Simulation summary

In experiments on Tl2BiP2S7 (C2/c), the volume is 25.30 Å³/atom (175 K, diffraction). Tl2BiP2S7 (C2/c) was studied in optB86b-vdW, where its average volume per atom equals 25.4 Å3/atom.
In experiments on CsYTe3O8 (R-3), the volume is 17.48 Å³/atom (298 K, diffraction). CsYTe3O8 (R-3) was studied in optB86b-vdW, where its average volume per atom equals 17.3 Å3/atom.
Within BLYP, MnWO4 (P2/c) is found to have a shear modulus of a randomly oriented polycrystal of 42.2 GPa, an E_iso of 112 GPa, a Poisson coefficient ν in the isotropic approximation of 0.329, a C11 of 173 GPa, a C12 of 63.2 GPa and a C13 of 85.4 GPa.
Experiment gives LiBaF3 (Pm-3m) a band gap of 9.8 eV. Within r²SCAN with independent particles and G0W0's gap, where absorption reaches 1 per μm, LiBaF3 (Pm-3m) (structure from r2SCAN relaxation) is found to have a theoretical optical band gap of 11.71 eV.
When V2O5 (Pmmn) is measured, the band gap is 2.34 eV. α-V2O5 (Pmmn) (geometry: r2SCAN-rVV10) was studied in mTASK, where its theoretical energy gap equals 2.63 eV.
Within r²SCAN+D4, wolframite-type MgWO4 (P2/c) is found to have a shear modulus of a randomly oriented polycrystal of 69.6 GPa, an E_iso of 181 GPa, a Poisson coefficient ν in the isotropic approximation of 0.303, a C11 of 236 GPa, a C12 of 105 GPa and a C13 of 106 GPa.
Measurements on K3B6O10Cl (R3m) find a = 10.075, c = 8.864 Å (296 K, diffraction). Within LAK, K3B6O10Cl (R3m) is found to have a lattice parameter along the a axis of 10.068 Å and a c lattice constant of 8.826 Å.
Experiment gives VPt2 (Immm) a volume of 14.39 Å³/atom (diffraction). MoPt2-type VPt2 was studied in RPBE, where its average volume per atom equals 15.0 Å3/atom.
In experiments on LiOH (P4/nmm), the formation enthalpy is -487.5 kJ/mol (298 K, reaction-solution calorimetry). Within PBE+D3, LiOH (P4/nmm) is found to have an enthalpy of formation of -1.61 eV per atom.
Within TASK, CuHg(SeO3)2 (P21/c) (structure from r2SCAN relaxation) is found to have a theoretical energy gap of 1.66 eV.
When SiP (Cmc21) is measured, the band gap is 1.71 eV. orthorhombic SiP (Cmc21) (geometry: r2SCAN-rVV10) was studied in evGW0, where its theoretical lowest direct bandgap equals 2.33 eV.
As measured, Ni3S2 (R32) has a formation enthalpy of -216.3 kJ/mol (hexagonal, 298 K). Within PBE+D3, Ni3S2 (R32) (remark: D3 may have made this false) is found to have an enthalpy of formation of -0.43 eV per atom.
In experiments on HfAl3 (I4/mmm), the formation enthalpy is -148 kJ/mol (give or take 0.021, at 300 K, by direct drop calorimetry). Within MACE-MPA-0 (a learned potential that was trained on PBE), at its own relaxed structure and not DFT's, D023 HfAl3 is found to have an enthalpy of formation of -0.39 eV per atom.
When Na (Im-3m) is measured, the bulk modulus is 6.967 GPa (bcc, 298 K, annealed). body-centered cubic Na was studied in PBEsol, where its bulk modulus K equals 8 GPa.
Experimentally, In6S7 (P21/m) has a volume of 22.86 Å³/atom (diffraction). In6S7 (P21/m) was studied in LAK, where its average volume per atom equals 24.9 Å3/atom.
When ZnS (F-43m) is measured, the volume is 19.09 Å³/atom (diffraction). zinc-blende ZnS (F-43m) was studied in HSE06+D3, where its average volume per atom equals 19.2 Å3/atom.